Simulation summary

compound; symmetry; case; method; remark; result; experiment
Zn2AsBr; P3m1; (11-20) plane strained biaxially by +1.5%; LDA; -; "unit-cell parameter a 4.087 Å; lattice parameter c 6.764 Å; density 4.913 g/cm3; mean nearest-neighbor separation 2.407 Å; shortest Br–X distance (X in the first shell) 2.619 Å; distance from Br to its farthest first-shell neighbor 3.023 Å"; -
LaYPt4Si4; Cmmm; under uniaxial strain of -0.5% in the [100] direction; r2SCAN; -; "unit-cell parameter a 6.023 Å; cell length b 9.952 Å; lattice parameter c 6.064 Å; density 10.24 g/cm3; mean nearest-neighbor separation 2.583 Å; shortest Pt–X distance (X in the first shell) 2.404 Å"; -
HfTa3Si4; Pmma; -; LDA; -; "unit-cell parameter a 3.549 Å; cell length b 7.530 Å; lattice parameter c 9.347 Å; density 11.08 g/cm3; mean nearest-neighbor separation 2.583 Å; shortest Hf–X distance (X in the first shell) 2.627 Å"; -
Ga3Al2Sb5; R3m; under uniaxial strain of +1.5% in the [11-20] direction; PBE; -; "unit-cell parameter a 4.404 Å; lattice parameter c 53.70 Å; density 4.770 g/cm3; mean nearest-neighbor separation 2.694 Å; shortest Ga–X distance (X in the first shell) 2.689 Å; distance from Ga to its farthest first-shell neighbor 2.709 Å"; -
Co2Si; P63/mmc; at 6 GPa; r2SCAN; -; "unit-cell parameter a 3.826 Å; lattice parameter c 4.789 Å; density 7.985 g/cm3; mean nearest-neighbor separation 2.271 Å; mean first-shell distance at the Co site 2.457 Å"; Co2Si (C37, Pnma) at ambient pressure: density 7.28 g/cm³
Cd4HgSe2Te3; Imm2; (100) plane strained biaxially by +0.5%; PBEsol; -; "unit-cell parameter a 4.482 Å; cell length b 4.527 Å; lattice parameter c 31.51 Å; density 6.187 g/cm3; mean nearest-neighbor separation 2.736 Å; shortest Hg–X distance (X in the first shell) 2.809 Å"; -
In3Al2As2Sb3; Imm2; under uniaxial strain of -1% in the [001] direction; PBE; -; "unit-cell parameter a 4.450 Å; cell length b 4.471 Å; lattice parameter c 31.12 Å; density 4.900 g/cm3; mean nearest-neighbor separation 2.669 Å; shortest In–X distance (X in the first shell) 2.692 Å"; -
Cd6S3Se2Te; P31m; under uniaxial strain of -3% in the [1-100] direction; PBE; -; "unit-cell parameter a 7.369 Å; lattice parameter c 7.141 Å; density 5.113 g/cm3; mean nearest-neighbor separation 2.607 Å; shortest Cd–X distance (X in the first shell) 2.565 Å; distance from Cd to its farthest first-shell neighbor 2.843 Å"; -
β-FeB; -; -; PBE; -; "unit-cell parameter a 5.409 Å; cell length b 2.945 Å; lattice parameter c 3.991 Å; density 6.963 g/cm3; mean nearest-neighbor separation 1.963 Å"; a = 5.505 Å (powder XRD, on the paper's own axes), density 6.75 g/cm³
InGa3Te2Se2; P3m1; -; PBE+D3(BJ); -; "unit-cell parameter a 3.992 Å; lattice parameter c 16.50 Å; density 5.376 g/cm3; mean nearest-neighbor separation 2.580 Å; shortest In–X distance (X in the first shell) 2.611 Å; distance from In to its farthest first-shell neighbor 2.652 Å"; -
AlSc4N5; I4/m; under uniaxial strain of +0.75% in the [001] direction; PBEsol; -; "unit-cell parameter a 6.936 Å; lattice parameter c 4.462 Å; density 4.283 g/cm3; mean nearest-neighbor separation 2.152 Å; shortest Sc–X distance (X in the first shell) 2.180 Å; distance from Sc to its farthest first-shell neighbor 2.261 Å"; -
FeNiTi2O6; R3; -1% biaxial strain in the (0001) plane; PBE; -; "unit-cell parameter a 5.041 Å; lattice parameter c 14.10 Å; density 4.919 g/cm3; mean nearest-neighbor separation 1.920 Å; shortest Ni–X distance (X in the first shell) 2.062 Å; distance from Ni to its farthest first-shell neighbor 2.123 Å"; -
SnCd2Se2Te; P3m1; -; PBEsol; -; "unit-cell parameter a 4.150 Å; lattice parameter c 10.09 Å; density 6.942 g/cm3; mean nearest-neighbor separation 2.884 Å; shortest Se–X distance (X in the first shell) 2.834 Å; distance from Se to its farthest first-shell neighbor 2.962 Å"; -
Zr4PtZn; C2/m; -; PBEsol; -; "unit-cell parameter a 11.32 Å; cell length b 3.313 Å; lattice parameter c 6.525 Å; density 8.848 g/cm3; mean nearest-neighbor separation 2.866 Å; interaxial angle β in the conventional cell 106.4 degrees"; -
GeSiN2O; P21; (100) plane strained biaxially by +1%; PBE; -; "unit-cell parameter a 5.389 Å; cell length b 5.077 Å; lattice parameter c 5.483 Å; density 3.593 g/cm3; mean nearest-neighbor separation 1.710 Å; shortest O–X distance (X in the first shell) 1.642 Å"; -
C14 HfFe2; P63/mmc; -; PBE; -; "unit-cell parameter a 4.939 Å; lattice parameter c 8.021 Å; density 11.37 g/cm3; mean nearest-neighbor separation 2.592 Å; shortest Fe–X distance (X in the first shell) 2.446 Å; distance from Fe to its farthest first-shell neighbor 2.493 Å"; a = 4.978, c = 8.137 Å (MgZn2 type (C14))
K8LiAlP4; C2/m; (010) plane strained biaxially by +1%; PBE; -; "unit-cell parameter a 18.44 Å; cell length b 5.664 Å; lattice parameter c 10.02 Å; density 1.516 g/cm3; mean nearest-neighbor separation 2.852 Å; shortest P–X distance (X in the first shell) 2.203 Å"; -
RuCoSi2Sb2; R3m; +0.5% biaxial strain in the (0001) plane; PBEsol; -; "unit-cell parameter a 4.180 Å; lattice parameter c 20.41 Å; density 7.412 g/cm3; mean nearest-neighbor separation 2.523 Å; shortest Co–X distance (X in the first shell) 2.491 Å; distance from Co to its farthest first-shell neighbor 2.555 Å"; -
HfSe2; P42/nmc; at 2 GPa; PBE; -; "unit-cell parameter a 4.580 Å; lattice parameter c 6.685 Å; density 7.967 g/cm3; mean nearest-neighbor separation 2.662 Å"; HfSe2 (P-3m1) at ambient pressure: density 7.46 g/cm³
LaMnFeGe2; I-4m2; under uniaxial strain of +4.5% in the [110] direction; PBE; doubtful; "unit-cell parameter a 4.234 Å; lattice parameter c 10.38 Å; density 7.052 g/cm3; mean nearest-neighbor separation 2.609 Å; shortest Ge–X distance (X in the first shell) 2.451 Å; distance from Ge to its farthest first-shell neighbor 2.451 Å"; -
Sc2Ni2SnTe; R3m; -; PBEsol; -; "unit-cell parameter a 4.281 Å; lattice parameter c 20.97 Å; density 6.792 g/cm3; mean nearest-neighbor separation 2.583 Å"; -
AgCu2Sn; Pm; under uniaxial strain of -0.8% in the [010] direction; LDA; -; "unit-cell parameter a 4.803 Å; cell length b 4.288 Å; lattice parameter c 5.762 Å; density 9.901 g/cm3; mean nearest-neighbor separation 2.626 Å; shortest Cu–X distance (X in the first shell) 2.558 Å"; -
InGaAl2Se6; P-3m1; -; PBE+D3(BJ); -; "unit-cell parameter a 3.852 Å; lattice parameter c 18.33 Å; density 5.022 g/cm3; mean nearest-neighbor separation 2.526 Å; shortest Al–X distance (X in the first shell) 2.380 Å; distance from Al to its farthest first-shell neighbor 2.439 Å"; -
SrZrO3; Imma; -; PBE; -; "unit-cell parameter a 5.857 Å; cell length b 8.224 Å; lattice parameter c 5.865 Å; density 5.334 g/cm3; mean nearest-neighbor separation 2.188 Å; shortest Zr–X distance (X in the first shell) 2.103 Å"; SrZrO3 (Pnma): density 5.48 g/cm³
LuGaSn; Imma; at 4.5 GPa; PBE; -; "unit-cell parameter a 5.322 Å; cell length b 6.206 Å; lattice parameter c 7.850 Å; density 9.311 g/cm3; mean nearest-neighbor separation 2.876 Å; shortest Sn–X distance (X in the first shell) 2.833 Å"; -
CdHgS2; P3m1; under uniaxial strain of +1% in the [0001] direction; PBEsol; -; "unit-cell parameter a 4.137 Å; lattice parameter c 6.818 Å; density 6.198 g/cm3; mean nearest-neighbor separation 2.538 Å; shortest Hg–X distance (X in the first shell) 2.547 Å; distance from Hg to its farthest first-shell neighbor 2.554 Å"; -
YSc2InN4; Pmmm; +3% biaxial strain in the (100) plane; PBEsol; -; "unit-cell parameter a 3.231 Å; cell length b 4.811 Å; lattice parameter c 6.661 Å; density 5.607 g/cm3; mean nearest-neighbor separation 2.309 Å; shortest N–X distance (X in the first shell) 2.292 Å"; -
AgZnFeF6; P321; -; PBE+U; -; "unit-cell parameter a 9.255 Å; lattice parameter c 4.952 Å"; -
La4NiCd; F-43m; -; PBE; -; unit-cell parameter a 14.19 Å; a = 14.274 Å (Guinier powder X-ray diffraction)
BaTiO3; Amm2; +2% uniaxial strain along [010]; PBE; -; "unit-cell parameter a 3.945 Å; cell length b 5.924 Å; lattice parameter c 5.900 Å; density 5.617 g/cm3; mean nearest-neighbor separation 2.059 Å; shortest Ba–X distance (X in the first shell) 2.777 Å"; "BaTiO3 (Amm2): a = 3.99, b = 5.669, c = 5.682 Å (diffraction, on the paper's own axes); unstrained BaTiO3 (P4mm): density 6 g/cm³ (300 K)"
In2PBr; Pmn21; -; PBE+D3(BJ); -; "unit-cell parameter a 3.857 Å; cell length b 11.20 Å; lattice parameter c 5.477 Å; density 4.782 g/cm3; mean nearest-neighbor separation 2.665 Å; shortest Br–X distance (X in the first shell) 2.759 Å"; -
Gd2S2Se; Pnma; -; PBE+U; -; "unit-cell parameter a 7.653 Å; cell length b 3.996 Å; lattice parameter c 15.53 Å"; -